Simulation summary

At the r2SCAN+U level, tetragonal Mn2Ca3Si3O12 (space group I41/a) shows a density of 3.82 g/cm³ and an energy above competing phases of 5 meV/atom.

At the DFT-r2SCAN level, tetragonal iron cobalt arsenide (Fe3CoAs2) (space group P4mm) shows a density of 7.56 g/cm³, an energy above competing phases of 128 meV/atom, a cohesive energy of 4.11 eV/atom and a states at Fermi level of 0.81 per eV per atom.

According to DFT-HSE06, monoclinic LiGeTaO5 (space group Cc) has a theoretical band gap of 5.35 eV.

According to DFT-PBE, monoclinic intermetallic SmNi2Sn2 (space group P21/m) has a volume of 19.9 Å³ per atom.

At the DFT-r2SCAN level, orthorhombic intermetallic KLiCd2Bi2 (space group Amm2) shows a volume of 31.0 Å³ per atom.

As measured, Co3TeO6 (R3) has an ordered moment of 2.87 μB (for Co, 1.5 K, neutron powder diffraction). At the r2SCAN+U level, rhombohedral Co3TeO6 (tricobalt tellurate) (space group R3) (remark: the magnetic order is undecided) shows a largest atomic moment of 2.59 μB, a magnetisation of 0.00 T and a lead of parallel spins over the best other order of -11 meV per magnetic atom.

According to DFT-HSE06, monoclinic calcium aluminum thorium oxide (CaAl2ThO6) (space group P21/m) has a formation energy of -3.38 eV per atom.

At the DFT-HSE06 level, trigonal InBi2Te3Cl3 (space group P31m) shows a theoretical least direct gap of 2.44 eV and a theoretical band gap with spin-orbit coupling of 1.52 eV.

At the DFT-PBE level, orthorhombic cesium silver titanium telluride (Cs2Ag2TiTe4) (space group C222) shows a density of 5.15 g/cm³ and a cohesive energy of 3.13 eV/atom.

According to r2SCAN+U, monoclinic NpNiBi2AcO9 (space group P21) has a density of 8.64 g/cm³ and an energy above competing phases of 71 meV/atom.

At the PBEsol+U+V (U and V by linear response) level, triclinic magnesium nickel cobalt oxide (Mg2NiCo2O5) (space group P-1) (element: Co) shows a band gap by PBEsol+U+V of 3.08 eV.

At the PBE+U level, orthorhombic lithium cobalt manganese oxide (LiCoMnO4) (space group Imma) shows a magnetic moment of 0.00 μB per atom.